DFT results

cubic Te2Ti (space group No. 227) by MS0 -> calculated band gap 0.00 eV; vs observed: Te2Ti (P-3m1): band gap 0 eV (metallic, no gap)
tetragonal Li2RaSe4Sn (space group No. 121) by r²SCAN+D3(BJ) -> formation energy -1.35 eV/atom
rhombohedral F6FrPt (space group No. 166), +1% biaxial strain in the (0001) plane by HSE03 (remark: doubtful: the run may have ended in a false, metastable or unconverged electronic or spin state) -> lowest optical phonon at the zone centre (negative if imaginary) -517.7 cm⁻¹
tetragonal PTa (space group No. 109) by revTPSS -> volume 15.5 Å³/atom